{"compound": "TiMoN2", "space_group": "P63/mmc", "system": "+2% biaxial strain in the (0001) plane", "method": "revPBE", "D(E) averaged from about 0.2 eV below to about 0.2 eV above EF [states/eV per atom]": 0.632}
{"compound": "Ti2WNiSi4", "space_group": "Pm", "system": "+1.2% biaxial strain in the (001) plane", "method": "PBEsol", "theoretical band gap [eV]": 0.00}
{"compound": "manganese", "space_group": "Im-3m", "method": "revPBE", "remark": "not the ground state", "cell volume per atom [Å³ per atom]": 11.2, "lab value": "Mn (I-43m): volume = 12.20 Å³/atom (diffraction)"}
{"compound": "calcium fluoride", "space_group": "Fm-3m", "system": "+0.75% uniaxial strain along [110]", "method": "r2SCAN", "E_strain [meV per atom]": 0.142, "tension-positive uniaxial stress [GPa]": 0.770}
{"compound": "V2WTiO8", "space_group": "Pm", "system": "on the lattice of Hf2WTiO8", "method": "r2SCAN+rVV10", "theoretical band gap [eV]": 0.00}
{"compound": "Na6CS", "space_group": "R-3m", "method": "TPSS", "theoretical band gap [eV]": 0.00}
{"compound": "Cs2CaH2Cl2", "space_group": "P4/mmm", "method": "PBE+D3(BJ)", "mh* (harmonic average over directions) [m_0]": 3.362}
{"compound": "silica", "space_group": "P6222", "method": "PW91", "theoretical Eg^dir [eV]": 5.833, "lab value": "SiO2 (P42/mnm): optical gap = 8.75 eV (single crystal, 290 K, optical absorption threshold)"}